compound & symmetry & case & theory & CBM depth below vacuum [eV] & observed \\
\hline
AlGa3BAs5 & No. 44 & (100) slab, 7.7 Å thick film & GGA-PBEsol & 4.6 & - \\
2H-tungsten(IV) sulfide & No. 194 & freestanding sheet, 3-layer-thick film & rev-vdW-DF2 & 4.2 & WS2 (R3m): electron affinity = 3.62 eV (film, 1 layer, inverse photoemission with UPS) \\